First-principles data

HSE06 predicts that LuLa3O (Pm-3m) has a bulk modulus of 54 GPa.

rVV10 predicts that BrCrS (C2/m) has a hole mass (harmonic mean over directions) of 1.965 m_e and a largest spin moment on one atom of 2.833 μB. As measured, BrCrS (orthorhombic FeOCl-type, Pmmn) has an ordered moment of 3.09 μB (for Cr, 1.8 K, neutron powder diffraction).